tetragonal PtRu2Ta [I-4m2] by r2SCAN+rVV10 -> V/N 14.7 Å^3/atom
monoclinic PdTeO3 [P21/m] by rMGGAC -> harmonic average of the effective mass of holes over crystal directions 1.550 mₑ
tetragonal CdAs2 [I4122], -1.6% uniaxial strain along [110] by PET-OMat-S (machine-learned potential) -> V/N 26.4 Å^3/atom
double perovskite TaAlSr2O6 [Fm-3m], +3% biaxial strain in the (110) plane by PBEsol -> strain energy 23.12 meV atom⁻¹, ⟨σ∥⟩ (tension positive) 10.01 GPa
Si2C3 [I-4m2], at 10 GPa by PET-OMat-S (machine-learned potential) -> orientation-averaged phonon thermal conductivity at room temperature 108.5 W/(m K), 300 K lattice thermal conductivity (LTC) transverse to the c axis 118.3 W/(m K), Tr(κL)/3 at room temperature with zero isotopic mass variance 116.1 W/(m K)
rock-salt InTe, -2.4% biaxial strain in the (111) plane by r2SCAN -> softest optical mode frequency at q = 0 (negative if unstable) 84.85 cm⁻¹
hexagonal RuYSi [P-6m2] by BEEF-vdW -> softest optical mode frequency at q = 0 (negative if unstable) 110.9 cm⁻¹
CdI2-type HfSe2, -2% uniaxial strain along [0001] by rev-vdW-DF2 -> V/N 24.5 Å^3/atom
tetragonal Zn2CuNiAg2Ti2 [P-4m2] by r2SCAN -> density ρ 8.119 g cm⁻³, average distance from each atom to its closest neighbor 2.640 angstrom, average distance from the Ag site to its 8 nearest neighbors 2.657 angstrom
trigonal Mo2WTaS8 [P3m1], +1% biaxial strain in the (0001) plane by rVV10 -> density of states within about 0.4 eV of the Fermi energy 0.193 states/eV per atom, strain energy 2.902 meV atom⁻¹, ⟨σ∥⟩ (tension positive) 2.475 GPa
trigonal Ga2ZnAg2 [P-3m1] by HSE12s -> density of states within about 0.2 eV of the Fermi energy 0.197 states/eV per atom
monoclinic YHOSe [P21/m], -1.5% biaxial strain in the (001) plane by DD-r2SCANH -> calculated energy gap 3.67 eV
cubic ZrZn6O8 [Fm-3m] by MACE-MPA-0 (machine-learned potential) -> formation energy per atom -1.73 eV per atom
triclinic GaInAg2SSe3 [P1] by PBEsol -> isotropic aggregate VS 1.716 km s⁻¹, ΘD (elastic) 197.2 K
monoclinic NbTlO4 [P2/c] by r2SCAN+D3(BJ) -> V/N 12.7 Å^3/atom
MgTaCu2 [P4/mmm] by HSE06 -> V/N 15.1 Å^3/atom
orthorhombic GeSiO4 [Pmmm] by HSE06 -> calculated energy gap 5.22 eV
B1 NaF, +1.5% biaxial strain in the (111) plane by LDA -> V/N 11.7 Å^3/atom; vs experiment: unstrained NaF (Fm-3m): volume 12.49 Å³/atom (341 K, diffraction)
tetragonal Zn3Be2S4Se [I-4m2] by r2SCAN+D4 -> calculated energy gap 3.31 eV
orthorhombic LaCaSi2 [Amm2] by HSE06 (remark: without LO-TO splitting) -> highest phonon wavenumber at q = 0 (without LO–TO splitting) 344 cm⁻¹
hexagonal PdPt [P63/mmc] by PBEsol -> bulk resistivity at room temperature 14.6 micro-ohm cm
trigonal HfZrS3Te [P3m1], -0.5% biaxial strain in the (0001) plane by r2SCAN+rVV10 -> softest optical mode frequency at q = 0 (negative if unstable) 18.11 cm⁻¹
monoclinic C2MgN2S2 [P21/c] by OFR2 -> harmonic average of the effective mass of holes over crystal directions 2.285 mₑ
tetragonal SnSi2 [I-4m2], at 4 GPa by r2SCAN -> V/N 23.4 Å^3/atom